Calculated properties

## L10 AuCu (P4/mmm)
LDA results
remark: doubtful: it includes the strain energy of another functional's geometry
energy of formation: -0.02 eV per atom
experiment: formation enthalpy = -18 kJ/mol, or -0.0932 eV per atom (at 320 K, by liquid tin solution calorimetry)

## ScIn2Al3N6 (P3m1)
MACE-MPA-0 (machine-learned potential) results
energy of formation: -0.90 eV per atom